Within LAK, TlCl in Pm-3m is found to have a bulk modulus K of 28 GPa. As measured, it has a bulk modulus of 23.6 GPa.
Within PBE0, beryllium aluminum oxide (BeAl₂O₄) in Pnma is found to have a bulk modulus K of 238 GPa. Measurements on it find a bulk modulus of 242 GPa.
Within PBEsol, wolframite indium niobate is found to have a bulk modulus K of 174 GPa. Experimentally, it has a bulk modulus of 179 GPa (powder, synchrotron X-ray diffraction under pressure).
TlSe-type thallium indium diselenide was studied in MS2, where its bulk modulus K equals 28 GPa.
Within optB88-vdW, NaCaB₅O₆(OH)₆·5H₂O in P-1 is found to have a bulk modulus K of 42 GPa.
O3-lithium cobaltate was studied in vdW-DF2, where its bulk modulus K equals 135 GPa. In the lab, it shows a bulk modulus of 149.2 GPa.
Within PBE+D3, rock-salt lithium bromide is found to have a bulk modulus K of 31 GPa. In the lab, it shows a bulk modulus of 24.27 GPa (NaCl structure, Murnaghan fit to 45 kbar, piston displacement compression).
Within r²SCAN+U, cubic perovskite potassium nickel trifluoride is found to have a bulk modulus K of 86 GPa. As measured, KNiF3 (Pm-3m) has a bulk modulus of 85.1 GPa (adiabatic).
Within vdW-DF-cx, alpha-silver gallium oxide in R-3m is found to have a bulk modulus K of 153 GPa. As measured, it has a bulk modulus of 169 GPa (3-layer polytype, powder, synchrotron XRD to 9.7 GPa).
Within BLYP, A15 V3Si in Pm-3n is found to have a bulk modulus K of 177 GPa. As measured, it has a bulk modulus of 176.37 GPa (298 K, adiabatic).
B1 strontium selenide was studied in revPBE, where its bulk modulus K equals 38 GPa. As measured, SrSe (Fm-3m) has a bulk modulus of 43 GPa (rock-salt).
Within r²SCAN+D3, Reuss's bound, as under hydrostatic pressure, calcium titanium silicate (CaTiSiO₅) in C2/c is found to have a bulk modulus K of 135 GPa. Measurements on it find a bulk modulus of 131.4 GPa (titanite structure, A2/a, isothermal, high-pressure phase, fit to data above 3.6 GPa, K' fixed at 4, high-pressure X-ray diffraction).
Within AM05, Reuss's bound, as under hydrostatic pressure, 1T-titanium diselenide in P-3m1 is found to have a bulk modulus K of 8 GPa.
B1 barium monoxide was studied in vdW-DF3-opt2, where its bulk modulus K equals 76 GPa. When BaO (Fm-3m) is measured, the bulk modulus is 73.97 GPa (rock salt, 296 K, adiabatic, Hill average of single-crystal constants, ultrasonic pulse).
Within optB88-vdW, rock-salt lithium chloride is found to have a bulk modulus K of 35 GPa. Measurements on LiCl (Fm-3m) find a bulk modulus of 29.8 GPa.
cubic lutetium(III) oxide was studied in revPBE, where its bulk modulus K equals 140 GPa. In the lab, it shows a bulk modulus of 139 GPa (293 K).
barium metal-I was studied in optB86b-vdW, where its bulk modulus K equals 10 GPa. Experiment gives it a bulk modulus of 9.6 GPa (bcc).
Within vdW-DF2, rock-salt cesium fluoride in Fm-3m is found to have a bulk modulus K of 24 GPa. In the lab, CsF (Fm-3m) shows a bulk modulus of 23.5 GPa (rock-salt).
Within r²SCANh, cadmium antimonide (CdSb) in Pbca is found to have a bulk modulus K of 47 GPa.
AlTi₄N₃ in P6₃/mmc was studied in r²SCAN+rVV10, where its bulk modulus K equals 216 GPa. When AlTi4N3 (P63/mmc) is measured, the bulk modulus is 216 GPa (powder, synchrotron X-ray diffraction in a diamond anvil cell to 55 GPa).
rhenium tetraboride (ReB₄) in P6₃/mmc was studied in r²SCAN+D3, Reuss's bound, as under hydrostatic pressure, where its bulk modulus K equals 318 GPa.
wurtzite GaN in P63mc was studied in PBE0, where its bulk modulus K equals 200 GPa. Experimentally, GaN (P63mc) has a bulk modulus of 188 GPa (hexagonal).
Within r²SCAN+U+rVV10, cesium manganese tribromide (CsMnBr₃) in P6₃/mmc is found to have a bulk modulus K of 19 GPa.
lanthanum hexaboride (LaB₆) in Pm-3m was studied in HSE06+D3, where its bulk modulus K equals 191 GPa. Experimentally, it has a bulk modulus of 170 GPa (single crystal, 200 K, ultrasonic).
Within r²SCAN, beryl (Be₃Al₂Si₆O₁₈) is found to have a bulk modulus K of 186 GPa. Experiment gives it a bulk modulus of 181 GPa (beryl, 298 K, adiabatic, Voigt-Reuss-Hill average).
Within PBE0, Reuss's bound, as under hydrostatic pressure, smithsonite (zinc carbonate) in R-3c is found to have a bulk modulus K of 123 GPa. As measured, it has a bulk modulus of 124 GPa.
chalcopyrite copper indium diselenide in I-42d was studied in r²SCAN, where its bulk modulus K equals 61 GPa. In experiments on CuInSe2 (I-42d), the bulk modulus is 53.6 GPa (chalcopyrite).
cubic barium fluoride was studied in PET-MAD, Reuss's bound at 300 K, on a structure that the potential relaxed and DFT didn't, where its bulk modulus K equals 57 GPa. In experiments on it, the bulk modulus is 58.12 GPa (fluorite, 298 K, adiabatic, pulse superposition).
Within rev-vdW-DF2, orthorhombic perovskite neodymium scandate is found to have a bulk modulus K of 168 GPa.
hexagonal pentatitanium trisilicide was studied in BEEF-vdW, where its bulk modulus K equals 143 GPa. When it is measured, the bulk modulus is 140 GPa (single crystal, Hill average of elastic constants measured by resonance).
Within LDA, gray arsenic in R-3m is found to have a bulk modulus K of 62 GPa. Experimentally, it has a bulk modulus of 59 GPa.
AlB2-type scandium diboride in P6/mmm was studied in HSEsol, where its bulk modulus K equals 208 GPa. When it is measured, the bulk modulus is 196 GPa (powder, high-pressure X-ray diffraction).